Calculated properties

At the PW91 level, a two-dimensional crystal of Mo<sub>2</sub>Te<sub>3</sub>S (remark: doubtful) shows an electron affinity of 3.73 eV.
At the MACE-MPA-0 (machine-learned potential) level, InGa<sub>4</sub>AlSb<sub>6</sub> (P3m1) shows a volume of 30.8 Å³/atom.
According to DFT (PBEsol), WNbSi<sub>4</sub> (P4/mmm) has a calculated band gap of 0.00 eV.
At the PET-OMat-S (machine-learned potential) level, Ta2WCN2 (P-6m2) shows a bulk modulus of 333 GPa.
According to r2SCAN meta-GGA, Pb<sub>2</sub>Si (Imm2) has a calculated band gap of 0.00 eV.
At the MACE-MPA-0 (machine-learned potential) level, β-Sc shows an elastic constant C11 of 28.52 GPa, an elastic constant C12 of 51.78 GPa and an elastic constant C44 of 19.26 GPa.
According to Stillinger-Weber (force field), Cd<sub>5</sub>Hg<sub>3</sub>Te<sub>8</sub> (Pm) (ordering with Pm symmetry, 50% of pairs unlike) has a volume of 33.9 Å³/atom.
At the SCAN level, GeNbAsO<sub>6</sub> (P312) shows a hole mass (harmonic mean over directions) of 0.579 m_e.
At the DFT (PBEsol) level, a two-dimensional crystal of Bi<sub>2</sub>S<sub>3</sub> shows a mean electron mass of 0.26 m_e.
Measurements on Co (Fm-3m) find a C12 of 160 GPa (298 K), a C44 of 92 GPa (298 K) and a Poisson's ratio of 0.337 (β (fcc), 298 K). Measurements on Co (P63/mmc) find a longitudinal speed of sound of 5.88 km/s (293 K) and a transverse speed of sound of 3.04 km/s. Measurements on Co (cubic close-packed (fcc), nanocrystalline, Fm-3m) find an ordered moment of 1.8 μB (film, 21.6 nm, for Co, 300 K, SQUID magnetometry). According to DFT (PBEsol), Co (Fm-3m) has an elastic constant C12 of 194.8 GPa, an elastic constant C44 of 164.1 GPa, a largest spin moment on one atom of 1.584 μB, a Poisson's ratio (Hill average) of 0.293, a longitudinal speed of sound in a polycrystal of 6.461 km/s and a transverse speed of sound in a polycrystal of 3.497 km/s.
Measurements on YZn (Pm-3m) at ambient pressure find a = 3.56 Å (diffraction). At the DFT (PBE) level, B2 YZn (external pressure of 6 GPa) shows a lattice constant a of 3.479 Å, a density of 6.086 g/cm³, a mean distance to the nearest neighbour of 3.013 Å, a shortest distance from Zn to its first shell of neighbours of 3.013 Å, a longest distance from Zn to its first shell of neighbours of 3.013 Å and a change in volume of -8.098 %.
At the BLYP level, Sr2MgReO6 (Fm-3m) (at 20 GPa) shows a density of states within about 0.2 eV of the Fermi level of 0.415 states/eV per atom.
At the DFT (PBEsol) level, RbLiTa<sub>2</sub>O<sub>6</sub> (Pmm2) ([100] axis strained uniaxially by +1%) shows a lattice constant a of 4.031 Å, a lattice constant b of 7.959 Å, a lattice constant c of 4.001 Å, a density of 7.120 g/cm³, a mean distance to the nearest neighbour of 2.031 Å and a shortest distance from Li to its first shell of neighbours of 1.990 Å.
At the AM05 level, Mn6InGaC2 (P4/mmm) (+3% biaxial strain in the (001) plane) shows a calculated band gap of 0.00 eV.
At the DFT (PBEsol) level, CuFe2Co2Ni7 (P-4m2) shows a density of states within about 0.4 eV of the Fermi level of 0.992 states/eV per atom, a spin polarisation near the Fermi level of -54.74 % and a largest spin moment on one atom of 2.624 μB.
At the MACE-MPA-0 (machine-learned potential) level, Cu<sub>2</sub>GaAlO<sub>4</sub> (P-3m1) ((0001)-plane biaxial strain: +3%) shows a lowest optical phonon at the zone centre (negative if imaginary) of 54.35 cm⁻¹.
According to vdW-DF-C09, LaAu (Pm-3m) has a density of states within about 0.2 eV of the Fermi level of 0.896 states/eV per atom and a mean Fermi velocity of 6.069 10⁵ m/s.
According to DFT (PBE), Tl2As2SnS6 (P-3) has a lowest optical phonon at the zone centre (negative if imaginary) of 32.29 cm⁻¹.
At the AM05 level, CdPbSSe (Pmm2) shows a calculated smallest direct gap of 1.353 eV.
According to DFT-LDA, Ge<sub>2</sub>InSbTe<sub>5</sub> (P3m1) ([11-20] axis strained uniaxially by -0.5%) has a density of states within about 0.2 eV of the Fermi level of 0.326 states/eV per atom.
According to revPBE, SnSi<sub>3</sub>C<sub>4</sub> (Amm2) ([001] axis strained uniaxially by +4.5%) has an energy relative to the unstrained cell of 19.38 meV/atom and a uniaxial stress, positive in tension of 11.91 GPa.
According to MACE-MPA-0 (machine-learned potential), HfZrVN3 (P-3m1) has a bulk modulus of 253 GPa.
According to r2SCAN meta-GGA, Ti<sub>2</sub>NbN<sub>3</sub> (C2/m) (ordering with C2/m symmetry, 44% of pairs unlike) has an energy of formation of -1.68 eV/atom.
According to PBEsol+U, MnSe (R-3m) ((0001)-plane biaxial strain: -1%) has a net moment of 0.00 μB/atom.
Experiment gives Ta2O5 (phase not stated) a band gap of 4.0 eV (approximate). At the DFT (PBEsol) level, B-Ta2O5 (C2/c) shows a calculated band gap of 3.14 eV.
At the DFT (PBEsol) level, CoGe (P6<sub>3</sub>/mmc) shows a density of states within about 0.2 eV of the Fermi level of 0.568 states/eV per atom, a mean Fermi velocity of 4.878 10⁵ m/s, a shear modulus (Hill average) of 60.55 GPa, a Young's modulus (Hill average) of 163.1 GPa and an energy relative to the P213 structure of 73.97 meV/atom.
According to DFT (PBE), Ga2AlBi3 (P-3m1, trigonal) (remark: doubtful: the k-mesh, or the interpolation on it, may be too coarse) has a density of states within about 0.2 eV of the Fermi level of 0.542 states/eV per atom.
At the r2SCAN+D3(BJ) level, Ga<sub>3</sub>AlP<sub>4</sub> (P-4m2) shows a calculated band gap of 1.86 eV.
At the DFT (PBE) level, Ga7AlN8 (Cm) (-0.5% uniaxial strain along [010]) shows a hole mass (harmonic mean over directions) of 0.472 m_e, an energy relative to the unstrained cell of 0.273 meV/atom and a uniaxial stress, positive in tension of -1.419 GPa.
According to DFT (PBE), Sr<sub>2</sub>ZrRuO<sub>6</sub> (C2/m) ([100] axis strained uniaxially by +0.75%) has a volume of 13.4 Å³/atom.
At the r2SCAN meta-GGA level, ZrC (P6<sub>3</sub>/mmc) (remark: without LO-TO splitting) shows a top optical phonon of 615 cm-1.
At the revPBE level, Mg<sub>3</sub>ZnSe<sub>4</sub> (P4/mmm) shows a hole mass (harmonic mean over directions) of 0.441 m_e.